Calculated properties

Task: estimate the DFT-HSE06 result for ZnSnF6 [R-3] (+3% biaxial strain in the (0001) plane).
Answer: computed minimum direct band gap 6.319 eV

Q: What does DFT-PBEsol give for CuAg2C3N3Se2S [Cm]?
A: The computed E_gap is 1.80 eV.

Q: What does SOGGA11 give for C2 Ge1 Si1 [R3m] (+1% strain applied along the [0001] axis)?
A: The E(ε) − E(0) is 1.522 meV per atom and the uniaxial stress (+ tensile, − compressive) is 4.330 GPa.

Task: estimate the PET-OMat-S (machine-learned potential) result for Cr3 Mo1 V6 [Amm2].
Answer: shear modulus (VRH average) 32.62 GPa, VRH Young's modulus 92.80 GPa, ω_max(Γ) of the simulation cell 296.8 cm^-1, enthalpy of mixing ΔH_mix from the I4/mmm end members V3Cr2 and V3Mo2 15.18 meV per atom, Hill-averaged Poisson ratio 0.423 and polycrystalline longitudinal sound velocity 5.851 km s⁻¹

Task: estimate the DFT (LDA) result for Cr1 Cu1 Se2 [R3m] (P = 10 GPa).
Answer: V/N 16.4 A^3/atom
In the lab, Cr1 Cu1 Se2 (R3m) at ambient pressure shows a volume of 18.89 Å³/atom (diffraction).

Task: estimate the PBEsol+U result for Cd2 Se3 Zn1 [P3m1] (-1% strain applied along the [0001] axis).
Answer: E(ε) − E(0) 0.596 meV per atom and uniaxial stress (+ tensile, − compressive) -0.720 GPa

Task: estimate the OFR2 result for Cr1 Cu3 [Pm-3m].
Answer: formation enthalpy 0.21 eV per atom

Q: What does DFT-PBEsol give for Bi1 Cu1 Zn1 [F-43m] (remark: without LO-TO splitting)?
A: The ω_max(Γ) is 156 cm^-1.

Q: What does DFT-HSE06 give for V3Zn6Al2Ga [C2/m] (at 4 GPa)?
A: The computed E_gap is 0.00 eV.

Task: estimate the DFT (LDA) result for Hf1 Pd2 Pt1 [P4/mmm].
Answer: wavenumber of the lowest-lying optical phonon at the Brillouin zone centre (negative if imaginary) 109.8 cm^-1

Q: What does DFT-r2SCAN give for Zn2Si [Fm-3m] (+1% biaxial strain in the (001) plane)?
A: The computed E_gap is 0.00 eV.

Q: What does MACE-MPA-0 (machine-learned potential) give for Nb2 Ni1 [I4/mcm] (remark: without LO-TO splitting)?
A: The ω_max(Γ) is 252 cm^-1.

Q: What does PET-OMAD-S (machine-learned potential) give for Mo2 Ta1 Zr1 [Fm-3m]?
A: The V/N is 17.0 A^3/atom.

Q: What does DFT-r2SCAN give for Ag3 Li1 [Pm-3m]?
A: The V/N is 16.5 A^3/atom.

Q: What does DFT-PBEsol give for Ge3 Si6 Sn1 [R3m] (+2.4% (0001) biaxial strain, out-of-plane dimension fixed)?
A: The E(ε) − E(0) is 14.37 meV per atom and the mean biaxial stress (tension positive) is 4.104 GPa.

Task: estimate the PBEsol+D3(BJ) result for Al3 Bi2 Ga1 Sb2 [Fmm2] (uniaxial [010] strain of -3%, laterally clamped).
Answer: E(ε) − E(0) 8.412 meV per atom and uniaxial stress (+ tensile, − compressive) -3.028 GPa

Task: estimate the DFT-HSE06 result for Pt5 Rh1 [C2/m] (+3.6% strain applied along the [100] axis).
Answer: density of states within about 0.2 eV of the Fermi energy 1.214 states/eV per atom, E(ε) − E(0) 5.113 meV per atom and uniaxial stress (+ tensile, − compressive) 2.963 GPa

Task: estimate the DFT-HSE06 result for Ni3 Pt1 S6 [R3].
Answer: V/N 15.3 A^3/atom

Task: estimate the PET-OMAD-S (machine-learned potential) result for AlIn5As6 [P-31m].
Answer: bulk modulus B0 66 GPa

Task: estimate the DFT (LDA) result for Al1 Co2 Ni1 [P4/mmm].
Answer: density of states within about 0.2 eV of the Fermi energy 1.319 states/eV per atom, average vF 1.904 10⁵ m/s, spin polarization near the Fermi level -53.86 % and max. atomic spin moment ms 1.128 μ_B

Task: estimate the r2SCAN+D3(BJ) result for cinnabar (HgS) [P3221] (+3% biaxial strain in the (0001) plane).
Answer: E(ε) − E(0) 4.316 meV per atom and mean biaxial stress (tension positive) 0.943 GPa

Q: What does DFT-r2SCAN give for La3Sb2Te [P-3m1] (on the lattice of Y3Sb2Te)?
A: The intrinsic resistivity at 300 K is 18.3 μΩ cm.

Q: What does DD-RSH-CAM give for Ga1 N2 Sc1 [R-3m] (-1% strain applied along the [0001] axis)?
A: The computed minimum direct band gap is 4.217 eV.

Q: What does BLYP give for K1 Ru1 Se2 [R3m]?
A: The formation enthalpy is -0.54 eV per atom.